Crystal; Symmetry; Case; Method; Remark; Result; measured
Al6 As5 Sb1; P-4m2; at 2 GPa; PET-OMAD-S (machine-learned potential); -; mean atomic volume 23.2 Å³/atom; -
ScZrN2; P4/mmm; -; DFT (PBEsol); without LO-TO splitting; top zone-centre optical mode 510 cm-1; -
In1 Si1 Te3; R-3; -; r2SCAN+D3(BJ); -; "mh* (harmonic average over directions) 0.621 m_0; largest normal-mode wavenumber at the simulation cell's Brillouin-zone center 485.9 cm-1"; -
ordered Ga0.5Al0.5As0.5Sb0.5; P3m1; -; HSE06 hybrid DFT; -; calculated electronic band gap 0.47 eV; -
Au3GaSb2 (gold gallium antimonide); I4/mmm; -; DFT (PBEsol); -; electronic density of states near the Fermi level (within about 0.2 eV) 0.403 states/eV per atom; -
Hf2CrN (hafnium chromium nitride); Immm; -; DFT (PBEsol); without LO-TO splitting; top zone-centre optical mode 823 cm-1; -
PdSnS4 (palladium tin sulfide); C2/m; -; r2SCAN+rVV10; -; calculated electronic band gap 0.67 eV; -
Na2YGaS4 (sodium yttrium gallium sulfide); I-4; -; DFT (PBEsol); doubtful: two programs disagree under PBEsol; mh* (harmonic average over directions) 2.503 m_0; -
rock-salt SnTe; Fm-3m; +1% biaxial strain in the (111) plane; DFT-LDA; -; mean atomic volume 30.8 Å³/atom; unstrained SnTe (Fm-3m): volume 31.45 Å³/atom (diffraction)
Ra2LaMoO6 (radium lanthanum molybdenum oxide); Fm-3m; -; r2SCAN meta-GGA; -; lowest optical phonon frequency at Γ (imaginary shown as negative) 35.58 cm-1; -
Mg2Cd4ZnS7 (magnesium cadmium zinc sulfide); R3m; -; DFT (PBEsol); -; enthalpy of formation -0.88 eV atom⁻¹; -
MgScTi; I4mm; -; PET-MAD-S 1.6 (machine-learned potential); without LO-TO splitting; top zone-centre optical mode 240 cm-1; -
ordered Mg0.25Hg0.5Zn0.25Te; R3m; -; r2SCAN+D3(BJ)-ATM; -; mh* (harmonic average over directions) 0.131 m_0; -
ordered EuSe0.25Te0.75; R-3m; -; r2SCAN meta-GGA; -; net magnetization 3.50 μB/atom; -
intermetallic Mo2WAl; P4/mmm; -; RPA@r2SCAN; -; enthalpy of formation 0.03 eV atom⁻¹; -
PbPtO4 (lead platinum oxide); P2/m; -; HSE06 hybrid DFT; doubtful; calculated direct gap Eg,dir 1.753 eV; -